Computed values

* RbMgBi (P4/nmm), start: r²SCAN: GW (G₀W₀@r2SCAN) calculated electronic band gap 1.2 eV
* Sn3O4 (P42/mbc): HSE06 calculated electronic band gap 2.4 eV [observed: Sn3O4 (phase not stated): optical gap = 2.62 eV (hydrothermally grown microspheres)]
* SnGeSi2H4 (Pm): HSE06 calculated electronic band gap 1.8 eV
* C6H8O2N2S (P-1): HSE06 calculated electronic band gap 3.7 eV
* PbTi3O7 (P2_1/m): HSE06 calculated electronic band gap 3.4 eV
* AgGaS2 (Pna21): HSE06+D3 calculated electronic band gap 2.5 eV [observed: AgGaS2 (Pna21): band gap = 2.7 eV (nanostructure, 295 K, optical absorption)]
* ZnBe3Te4 (Pmn2_1): r2SCAN calculated electronic band gap 2.2 eV
* ordered AlSe0.5S0.5 (R3m): HSE06 calculated electronic band gap 2.2 eV